Calculated properties

B4P3Sb (space group Amm2) by TASK => computed bandgap 0.63 eV
MgGa2Se4 (space group I-42m) by PBEsol => computed bandgap 1.13 eV; vs experiment: MgGa2Se4 (defect chalcopyrite-like, tetragonal, I-4): band gap 2.96 eV (powder, 300 K, UV-Vis-NIR diffuse reflectance)
YPt4Ag (space group F-43m) by N12-SX => computed bandgap 0.00 eV
indium copper sulfide InCu₃S₂ (space group C2/m) by r2SCAN0 => computed bandgap 1.97 eV
ZrGe (zirconium monogermanide) (space group Pnma) by OFR2 => computed bandgap 0.00 eV; vs experiment: band gap 0 eV (metallic, no gap)
intermetallic HfTa₃Nb₄ (space group P4/mmm) by LDA => computed bandgap 0.00 eV
intermetallic Mg₆CuAg (space group I4/mmm) by HSE06 => computed bandgap 0.00 eV
B1 scandium monoarsenide by LDA => computed bandgap 0.00 eV; vs experiment: band gap 0 eV (metallic, no gap)
SrLaPSe (space group R3m), -0.8% biaxial strain in the (0001) plane by revM06 => computed bandgap 2.89 eV
Cs₂TeCl₄Br₂ (space group I4/mmm) by HSE06 => computed bandgap 2.92 eV
potassium iron fluoride KFeF₆ (space group R3̄m) by r2SCAN => computed bandgap 2.09 eV
stannite Cu2ZnGeSe4 (space group I-42m) by r2SCAN+rVV10 (remark: doubtful: the gap is so narrow that the bands may be crossed or inverted) => computed bandgap 0.11 eV; vs experiment: Cu2ZnGeSe4 (tetragonal): band gap 1.63 eV
Mg₂Zn₃STe₄ (space group R3m) by HSE06 => computed bandgap 2.13 eV
NaBaAs (space group P4/nmm) by HSE06 => computed bandgap 1.10 eV
BeZnSeTe (space group R3m), uniaxial ε_[11̄00] = +4.5%, ε_⊥ = 0 by HSE06 => computed bandgap 2.11 eV
Xe (xenon) (space group P6₃/mmc), pressurized to 3 GPa by sX-LDA => computed bandgap 7.18 eV; vs experiment: Xe (solid): band gap 9.3 eV (solid, at zero pressure)
barium hafnium oxide Ba₆HfO₈ (space group Fm3̄m) by HSE06 => computed bandgap 3.83 eV
GaAl2P2Sb (space group I-4m2), -1.2% uniaxial strain along [001] by WC => computed bandgap 0.90 eV
LaPdCuGa (space group R3m) by HSE06 => computed bandgap 0.00 eV
Ta5Co (space group Cmmm) by HSEsol => computed bandgap 0.00 eV
GeS₂ (germanium disulphide) (space group I4̄2d), biaxial ε_∥ = +2.4%, (110) plane by HISS => computed bandgap 4.36 eV; vs experiment: unstrained GeS2 (phase not stated): band gap 3.4 eV
TiAl3-type Pd₃In (space group I4/mmm) by HSE12s => computed bandgap 0.00 eV
SrAg2SiS3Se (space group P1), on the lattice of BaAg2SiS3Se by rev-vdW-DF2 => computed bandgap 0.63 eV
LaPdSi (space group P-6m2), +2.4% uniaxial strain along [1-100] by r2SCAN-L => computed bandgap 0.00 eV